DFT results

Crystal	Space group	Case	Functional	Remark	Result	lab value
LaPaAl2	Amm2	-	r2SCAN	-	crystal density 6.60 g/cm3; decomposition energy ΔEd (compound minus competing phases) 281 meV per atom; cohesive energy 4.50 eV per atom; DOS at EF 0.80 per eV per atom	-
KLiS	P4/nmm	-	HSE06	-	calculated direct band gap 4.20 eV	-
Pd2O3	R-3c	-	r2SCAN	-	crystal density 7.63 g/cm3; decomposition energy ΔEd (compound minus competing phases) 140 meV per atom; cohesive energy 3.71 eV per atom; DOS at EF 0.65 per eV per atom	-
Ti6RuB2	Cmmm	-	r2SCAN	-	magnetization M 0.00 μB per atom	-
Ni5Al3Si2	I4/m	-	PBE	-	volume 11.7 Å^3/atom	-
Mn2FeO6	P42/mnm	-	r2SCAN+U	the magnetic order is undecided	largest atomic magnetic moment 3.37 Bohr magnetons; saturation magnetic polarisation Js 0.27 T; energy advantage of parallel spin alignment over the best alternative arrangement -8 meV per magnetic atom	-
KCr2F6	P4/mmm	-	r2SCAN	-	largest atomic magnetic moment 2.81 Bohr magnetons; saturation magnetic polarisation Js 0.65 T; spin polarization ratio at the Fermi energy (absolute value) 100 %; energy advantage of parallel spin alignment over the best alternative arrangement 13.2 meV per magnetic atom	-
RbFe2Br7	C2	-	r2SCAN+rVV10	-	energy advantage of parallel spin alignment over the best alternative arrangement -46 meV per magnetic atom	-
RuPdP	F-43m	-	r2SCAN	-	calculated band gap 0.00 eV	-
RhO(OH)	Pmn2_1	-	r2SCAN+rVV10	-	formation energy -1.06 eV per atom	-
BaRh2B2	I4/mmm	-	PBE	-	formation energy -0.49 eV per atom	-
LuIr4B4	P42/n	-	r2SCAN	-	formation energy -0.58 eV per atom	-
AgPb2Br5	C2/c	-	PBE	-	volume 30.9 Å^3/atom	volume = 29.22 Å³/atom (diffraction)
OsTe2	Pa-3	NSP calculation	r2SCAN	-	volume 22.3 Å^3/atom	OsTe2 (Pa-3): volume = 21.81 Å³/atom (diffraction)
NiMnS2	R-3m	start: HSE06	G0W0@HSE06	-	HSE06+G0W0 band gap 2.11 eV; spin-conserving Eg^dir (G0W0/HSE06) 2.69 eV; CBM spin splitting ΔE_CBM (G₀W₀/HSE06) 0.82 eV; energy separation between spin-up and spin-down valence band maxima from one-shot GW on HSE06 0.25 eV	-
Ca2P2S6	P2_1/c	-	r2SCAN+rVV10	-	bulk elastic modulus 41 GPa	-
Hf2I3Br3	Pmmn	-	r2SCAN+D4	-	volume 35.7 Å^3/atom	-
LaSbSe	P4/nmm	-	r2SCAN+rVV10	-	crystal density 6.75 g/cm3; decomposition energy ΔEd (compound minus competing phases) -120 meV per atom; cohesive energy 5.02 eV per atom; DOS at EF 0.08 per eV per atom	-
CaFeGe	P4/nmm	double counting: fixed, kelvin: 600	PBEsol+DMFT at 600 K with a fixed double counting	-	magnetic-ion PDOS normalized to the total DOS at the poorer DMFT gap edge (0 when the gap is absent or determined by a wide band) 0.0 %	-
Li8Sb2O9	P-1	-	evGW0 from r2SCAN	-	minimum direct band gap (evGW0) 6.47 eV	-
TiBe	Pm-3m	-	r2SCAN	-	elastic shear modulus 82.9 GPa; Young's modulus 205 GPa	-
TlBiSe2	R-3m	-	a Pourbaix diagram (r2SCAN, with tabulated energies of ions and oxides)	-	maximum percentage of non-O, non-H atoms lost to dissolution or gas evolution at pH 7 from −0.7 to 0.7 V 75 %; volume ratio of oxygen-containing solid products to the parent phase at its least stable potential between −0.7 and 0.7 V at pH 7 0.0; worst-case Pourbaix instability (pH = 7, E = −0.7 to 0.7 V) 0.54 eV per atom	-
CuAl3Te5	C222_1	-	r2SCAN+rVV10	-	formation energy -0.46 eV per atom	-
La2Cu2In	P4/mbm	-	r2SCAN	-	volume 24.3 Å^3/atom	volume = 24.39 Å³/atom (diffraction)
LiAlC	R-3m	-	r2SCAN+rVV10	-	crystal density 2.48 g/cm3; decomposition energy ΔEd (compound minus competing phases) 8 meV per atom; cohesive energy 4.59 eV per atom	-
Sr2LuTaO6	P2_1/m	-	HSE06	-	calculated band gap 4.49 eV	-
V2(PO4)F	I41/amd	-	r2SCAN	-	crystal density 3.80 g/cm3; decomposition energy ΔEd (compound minus competing phases) 54 meV per atom; cohesive energy 5.67 eV per atom	-
CsAg2NbO4	I-42m	-	HSE06	-	calculated direct band gap 3.77 eV; crystal density 5.75 g/cm3; decomposition energy ΔEd (compound minus competing phases) 77 meV per atom	-
PbO	Cmce	-	rev-vdW-DF2	-	crystal density 8.26 g/cm3; decomposition energy ΔEd (compound minus competing phases) 29 meV per atom	PbO (litharge, tetragonal, P4/nmm): density = 9.334 g/cm³ (X-ray)
Be4In5Ir3S16	P-1	-	r2SCANh	-	calculated band gap 2.25 eV	-
RbMn3O6	Cmcm	-	r2SCAN+rVV10	-	magnetization M 0.00 μB per atom	-
orthorhombic RuB2	-	-	r2SCAN+rVV10	-	formation energy -0.31 eV per atom	-